Simulation summary

Q: What does r2SCAN+U give for SrFeF5 [Immm]?
A: The m_e* (DOS) is 38 m_0, the conduction band effective density of states N_c at 300 K is 5.8e+21 cm⁻³, the energy of the next same-spin conduction band above the lowest conduction band is 0.11 eV, the hole eff. mass is 2.5 m_0, the valence band DOS mass is 10 m_0 and the effective density of states at the valence band edge at 300 K is 8.3e+20 cm⁻³.

Q: What does r²SCAN give for YPd6Cu [P4/mmm]?
A: The real relative permittivity (n² − k²) at 633 nm is -0.14 and the imaginary dielectric function ε_2(633 nm) is 17.

Q: What does r²SCAN give for Y₂Rh₁₂Si₇ [P3̄]?
A: The modulus of elasticity in shear is 94.0 GPa, the Young's modulus is 245 GPa, the transverse contraction ratio is 0.30, the crystal density is 8.63 g cm⁻³, the bulk modulus −V(∂P/∂V) is 206 GPa and the A^U is 0.34.

Task: estimate the r²SCAN result for Mg₃Pt₃Al₂ [P6₃/mcm] (remark: metallic, and in good metals electrons carry most of the heat).
Answer: Pugh's ratio B/G 3.64, longitudinal sound velocity v_L 4.25 km/s, transverse sound velocity 1.91 km/s, mean sound velocity v_m 2.15 km/s, θ_Debye 251 K and theoretical minimum κ_L 0.69 W m⁻¹ K⁻¹

Task: estimate the r2SCAN+rVV10 result for C₁₀H₉Cl₂N₃Zn [P1̄].
Answer: CBM effective mass 8.20 m_0

Task: estimate the r²SCAN result for Ag₂Zn₂Ga [C2/c].
Answer: spectral reflectance R(λ) at 450 nm 73 %, spectral reflectance R(λ) at 550 nm 68 %, spectral reflectance R(λ) at 633 nm 68 % and spectral reflectance R(λ) at 650 nm 68 %

Q: What does HSE06 give for Ba₂As₂S₅ [Pca2₁]?
A: The theoretical energy band gap is 2.01 eV.
When it is measured, the band gap is 2.02 eV (powder, diffuse reflectance).

Q: What does r²SCAN give for Hf₃Ni₃Sb₄ [I4̄3d]?
A: The ΔH_f is -0.60 eV/atom.

Q: What does r2SCAN+rVV10 shifted to the HSE06 gap give for Hg2NpO4 [P-1]?
A: The theoretical absorption onset relative to the band gap is 0.04 eV, the energy at which direct absorption first reaches 10 per micrometre is 2.43 eV, the linear absorption coefficient (direct transitions, 589 nm) is 0.79 per μm and the maximum theoretical PV efficiency for a 0.5-micrometer-thick absorber (direct absorption only) is 20.1 %.

Task: estimate the r²SCAN result for YTiB₄ [P6/mmm].
Answer: imaginary part of the interband dielectric function at 0.5 eV 11, imaginary part of the interband dielectric function at 0.75 eV 2.7, imaginary part of the interband dielectric function at 1 eV 4.9, imaginary part of the interband dielectric function at 1.25 eV 9.5, imaginary part of the interband dielectric function at 1.5 eV 12 and imaginary part of the interband dielectric function at 2 eV 14

Q: What does r²SCAN give for Y₃Pd₁₂Bi [P4/mmm]?
A: The Y 4d PDOS at E_F (states/eV/Y atom) is 0.30, the Pd 4d PDOS at E_F (states/eV/Pd atom) is 0.12, the Bi 6s PDOS at E_F (states/eV/Bi atom) is 0.028 and the Bi 6p PDOS at E_F (states/eV/Bi atom) is 0.54.

Task: estimate the r²SCAN result for Y3Mg3PdCuAl [P-6].
Answer: modulus of elasticity in shear 26.7 GPa, Young's modulus 70.4 GPa, transverse contraction ratio 0.32, crystal density 4.44 g cm⁻³, bulk modulus −V(∂P/∂V) 64.7 GPa and A^U 1.5

Task: estimate the r2SCAN+rVV10 result for La6AsP3Se2 [C2/m].
Answer: DOS at E_F 0.32 per eV per atom

Task: estimate the r²SCAN result for Zr3Rh2Pd [P4/mmm].
Answer: Zr–Rh nearest-neighbor distance 2.82 angstrom and Zr–Pd nearest-neighbor distance 2.90 angstrom

Task: estimate the r²SCAN result for FeNi₃Zn₂ [P4/mmm].
Answer: elastic constant C11 235 GPa, elastic constant C12 105 GPa, elastic constant C13 164 GPa, elastic constant C33 210 GPa, elastic constant C44 117 GPa and elastic constant C66 59.7 GPa

Task: estimate the r2SCAN+rVV10 result for K₂SnAs₂Se₆ [P3̄].
Answer: bulk elastic modulus 29 GPa